DFT results

foordite SnNb2O6, (001)-plane biaxial strain: -1.5% by DFT (r2SCAN) => average volume per atom 12.8 Å^3/atom; vs measured: unstrained SnNb2O6 (C2/c): volume 12.87 Å³/atom (diffraction)
ScGe2 in Cmcm, +1% biaxial strain in the (001) plane by DFT (r2SCAN) => wavenumber of the lowest-lying optical phonon at the Brillouin zone centre (negative if imaginary) 83.73 1/cm